We ran HISS on Ti3Cu4 (space group I4/mmm) (-1% uniaxial strain along [001]) and found that its density of states within about 0.2 eV of the Fermi level is 0.304 states/eV per atom, its spin polarisation near the Fermi level is 4.57 %, its largest spin moment on one atom is 0.684 μB, its energy relative to the unstrained cell is 0.663 meV/atom and its uniaxial stress, positive in tension is -1.498 GPa. In experiments on unstrained Ti3Cu4 (I4/mmm), the ordered moment is 0.17 μB (single crystal, for Ti, 5 K, single-crystal neutron diffraction).
We ran r²SCAN on RhMn2B2 (space group Cmmm) and found that its volume is 10 Å³/atom.
We ran RPA@r2SCAN on RuTi5 (space group Cmmm) and found that its formation energy is -0.2 eV/atom.
When Zn5Mg3S7Se (space group P3m1) is calculated with r²SCAN, the lowest optical phonon at the zone centre (negative if imaginary) is 27.22 cm⁻¹, the mean lattice thermal conductivity at 300 K is 11.26 W/(m K), the lattice thermal conductivity across the c axis at 300 K is 13.45 W/(m K), the lattice thermal conductivity along the c axis at 300 K is 6.880 W/(m K) and the mean lattice thermal conductivity at 300 K with a single isotope of each element is 11.71 W/(m K).
We ran GGA-PBEsol on Na4H2O2BrCl (space group Pm) and found that its bulk modulus is 27 GPa.
When Ni4CaO8 (space group R-3m) is calculated with LDA, the density of states within about 0.4 eV of the Fermi level is 0.542 states/eV per atom, the spin polarisation near the Fermi level is 25.33 % and the largest spin moment on one atom is 1.246 μB.
We ran HSE06+D3 on GaInSe2 (space group P3m1) (+4.5% [11-20]/[0001] shear strain) and found that its calculated band gap is 1.3 eV.
When K3BP2 (space group C2/c) is calculated with GGA-PBEsol, the mean electronic relative permittivity is 4.479 and the long-wavelength refractive index (mean over directions) is 2.116.
We ran r²SCAN on Ag3Fr2I2Br3 (space group C2/m) and found that its mean electron effective mass is 0.29 m_e.
We ran optPBE-vdW on MoHfWO6 (space group P1) (remark: not the ground state) and found that its net magnetic moment is 0.2 μB/atom.
We ran LDA on Pb2Ba2As2O (space group I4/mmm) (remark: doubtful: it includes the strain energy of another functional's geometry) and found that its formation energy is -1.0 eV/atom.
We ran TM on TaZrZn (space group Cmme) (in the MgZrTa lattice) and found that its density of states within about 0.2 eV of the Fermi level is 1.086 states/eV per atom.